{"formula": "lanthanum titanium aluminum germanide LaTiAlGe2", "sg": "I-4m2, No. 119", "case": "(100)-oriented surface, 8.1 Å slab", "xc": "PET-OMat-S (machine-learned potential)", "surface energy [J/m²]": 1.19}
{"formula": "Cd6Zn3HgSe2Te8", "sg": "Pm", "xc": "evGW@r2SCAN", "theoretical bandgap [eV]": 1.40}
{"formula": "Rb2NaCrF6", "sg": "Fm-3m", "case": "Sr substituting for Rb, 1 in 6", "xc": "r2SCAN+rVV10", "cell spin magnetic moment [μB]": 10, "max. atomic spin moment m_s [μB]": 2.954}
{"formula": "Ta3Mo2Rh", "case": "(010) film, about 13 Å thick ({110} on the underlying cubic axes), with Mn for the outermost Mo", "xc": "GGA-PBEsol", "work function φ [eV]": 4.50}
{"formula": "Y2ZnAl", "sg": "Amm2", "case": "neutral Y interstitial, 24-atom cell", "xc": "r²SCAN", "DOS within ~0.4 eV of E_F [states/eV per atom]": 0.798}
{"formula": "tantalum niobium nitride TaNbN", "sg": "P2_1/m, No. 11", "case": "(010)-oriented surface, 9.3 Å slab", "xc": "LDA", "remark": "doubtful: it includes the strain energy of another functional's geometry", "surface energy [J/m²]": 3.11}
{"formula": "aluminum tin tungsten oxide Al2SnWO8", "sg": "Cm, No. 8", "case": "neutral vacant Al site (site 2 of 2), 36 atoms per supercell", "xc": "GGA-PBEsol", "mean radial displacement of the defect's first coordination shell (positive outward) [Å]": 0.161, "maximum change in position of a host atom [Å]": 0.418}
{"formula": "hafnium nickel phosphide HfNi4P2", "sg": "P4_2/mnm, No. 136", "case": "(001)-oriented surface, 8.8 Å slab", "xc": "GGA-PBEsol", "DOS within ~0.2 eV of E_F [states/eV per atom]": 0.738}
{"formula": "CuC4N6", "sg": "P4_2/mnm, No. 136", "xc": "vdW-DF-cx", "theoretical bandgap [eV]": 0.66}
{"formula": "Au-Sn-Bi compound Au6Sn2Bi", "sg": "C2/c, No. 15", "xc": "r2SCAN+D3(BJ)", "DOS within ~0.4 eV of E_F [states/eV per atom]": 0.346}
{"formula": "SrCO3", "sg": "P21/m", "xc": "GGA-PBEsol", "hole effective mass (harmonic mean over directions) [m0]": 1.940, "G_Hill [GPa]": 27.54, "modulus of elasticity (Hill average) [GPa]": 71.91, "Poisson's ratio ν_H in the Hill approximation": 0.306, "polycrystalline longitudinal sound velocity [km/s]": 5.147, "experimental value": "SrCO3 (Pnma): longitudinal speed of sound = 5.3 km/s (isotropic average from Brillouin elastic constants); SrCO3 (strontianite (aragonite type), Pnma): shear modulus = 32 GPa (single crystal, 298 K, from single-crystal stiffnesses, Brillouin spectroscopy)"}
{"formula": "yttrium neptunium antimonide YNpSb2", "sg": "P4/mmm, No. 123", "xc": "LDA", "remark": "doubtful: it includes the strain energy of another functional's geometry", "E_f [eV per atom]": -0.46}
{"formula": "V12Ge3As", "sg": "Fm-3, No. 202", "xc": "PET-OMat-S (machine-learned potential)", "bulk elastic modulus [GPa]": 160}
{"formula": "ScNiCu", "sg": "I4mm", "case": "(110) surface, 6.8 Å film", "xc": "HSE", "work function φ [eV]": 3.54}
{"formula": "Ta-Nb-Mo compound TaNb2Mo3", "sg": "P4/mmm, No. 123", "xc": "LDA", "DOS within ~0.2 eV of E_F [states/eV per atom]": 0.602}
{"formula": "HfTiNi2Si2", "sg": "R3m", "case": "(11-20) surface, 9.9 Å film", "xc": "GAM", "surface energy [J/m²]": 2.31}